compound  symmetry  experiment  method  volume per atom [Å^3/atom]
Ta2VC2  R-3m  -  r2SCAN+rVV10  12
MoNiAs₂  P2₁/m  -  DFT-PBE  15
Sc₂Al₃Si  Amm2  -  DFT-r2SCAN  18
Sc₃NbH₈  Pm3̄m  -  DFT-r2SCAN  9
BaYAgTe3  Cmcm  volume 31.42 Å³/atom (diffraction)  optB86b-vdW  32
C₃H₃S₂Br  Cmcm  -  r2SCAN+D4  16
CsSnIO6  P312  -  r2SCAN+rVV10  18
Pd₂BrCl₃  P1̄  -  r2SCAN+rVV10  24